Calculated properties

La3YZr4O14 in R-3m by SevenNet-0+D3(BJ) (machine-learned potential) => Debye temperature ΘD from the average sound velocity 500.4 K
Ga3AlAs4 in Pmm2, neutral Ga vacancy (site 2 of 2), 32-atom cell, from the pure elements by PBEsol => formation energy 3.54 eV
MgLu in P-6m2 by PET-MAD-S 1.6 (machine-learned potential) => Voigt–Reuss–Hill shear modulus 14.24 GPa, VRH Young's modulus 38.29 GPa, C11 54.21 GPa, C12 39.17 GPa, C13 23.37 GPa, C33 92.21 GPa
MgCd4HgSe4S2 in Cm by LAK => hole effective mass (harmonic mean over directions) 0.369 m_0
chalcopyrite AgGaS2 in I-42d, (110) surface, 8.2 Å film by PBE => electron affinity χ 4.30 eV
In2SeS in P-3m1 by r²SCAN+D3(BJ) => electron band mass 0.14 m_0
WSSe in P-6m2, P substituting for Se, 1 in 8 by PBE (remark: doubtful: it includes the strain energy of another functional's geometry) => ΔE_sub 1.27 eV
Sn2GeSi5 in P-42m, neutral Sn-on-Ge antisite, 32-atom cell by optB88-vdW => calculated largest energy gap near the Fermi level 0.345 eV, calculated ε(lowest unoccupied) − ε(highest occupied) 0.345 eV
Mo2SSe3 in P3m1, neutral lithium at an interstitial site, vs. pure elements, 24 atoms/cell by MACE-MPA-0 (machine-learned potential) (remark: doubtful: it includes the strain energy of another functional's geometry) => formation energy -0.74 eV
SiGe5N8 in Pm, neutral N vacancy (site 5 of 8), 28-atom cell by PBE (remark: doubtful) => net μ_spin per cell 0.386 Bohr magnetons, highest spin moment of any atom 0.054 Bohr magnetons
MnFeNi2 in I-4m2, (100) surface, 3.6 Å film by r²SCAN => magnetic moment 2.27 μ_B/atom
SnGeSiN4 in Pm, neutral Sn vacancy (site 1 of 2), 28-atom cell by PBE => net μ_spin per cell 4 Bohr magnetons, highest spin moment of any atom 0.285 Bohr magnetons
Al2SiO5 in Cmcm by r²SCAN => Voigt–Reuss–Hill shear modulus 128.7 GPa, VRH Young's modulus 326.9 GPa, polycrystalline Poisson's ratio ν (Hill average) 0.270, longitudinal wave velocity of the polycrystalline aggregate 10.57 km/s, S-wave velocity of the polycrystalline material 5.932 km/s, Debye temperature ΘD from the average sound velocity 938.1 K [observed: Al2SiO5 (Pnma): Debye temperature 809 K (single crystal, from elastic constants, mean sound speed from measured single-crystal elastic constants); Al2SiO5 (Pnnm): longitudinal speed of sound 9.76 km/s (Voigt average of Brillouin elastic constants of Vaughan and Weidner); Al2SiO5 (andalusite, Pnnm): transverse speed of sound 5.572 km/s (single crystal, Reuss average of single-crystal stiffnesses, Brillouin scattering); Al2SiO5 (sillimanite, Pnma): shear modulus 92.86 GPa (single crystal, 298 K, Hill average from single-crystal elastic constants, Brillouin scattering), Young's modulus 236 GPa (single crystal, isotropic average), Poisson's ratio 0.2705 (single crystal, isotropic average)]
SnPt2Se6 in P-3m1, neutral oxygen at an interstitial site, vs. pure elements, 36 atoms/cell by r²SCAN+D3(BJ) => formation energy -0.38 eV
Cd2SSe in Pm, bismuth at the selenium position (site 2 of 4), 1 of 8 replaced by SevenNet-0+D3(BJ) (machine-learned potential) => ΔE_sub 1.75 eV
monoclinic KO3Cl, neutral missing chlorine atom, 40-atom supercell by PBEsol => average outward displacement of the defect's nearest neighbors -0.526 Å, largest host-atom relaxation distance 1.338 Å